La4Ti3O12 (R-3) by r2SCAN -> calculated largest gap near EF 3.395 eV, calculated energy separation between the highest filled and lowest empty states 3.395 eV [experiment: optical gap = 3.9 eV (at an unstated temperature, from a diffuse-reflectance Tauc plot, on a powder)]
1T-PtSe2 (P-3m1), neutral Pt vacancy, 27-atom cell, Se-rich by PBE+D3(BJ) (remark: doubtful: the cell, or its vacuum, may be too small for this result) -> formation enthalpy 1.1 eV